Computed values

- SrFe2S4 (space group I4/m): r2SCAN V/N 22 Å³/atom
- trigonal MgPd3Pt2 (space group P-3m1): PET-OMat-S (machine-learned potential) enthalpy of formation -0.3 eV/atom
- hexagonal ordered Cd0.5Zn0.5Se (space group P63mc): OFR2 calculated VBM–CBM gap 0.8 eV; vs experimental value: Cd0.5Zn0.5Se (alloy, F-43m): band gap 2.1 eV (experimental value quoted from Adachi's 2009 compilation)
- LiRhSSe (space group R3m): r2SCAN electron effective mass m* 0.35 m_0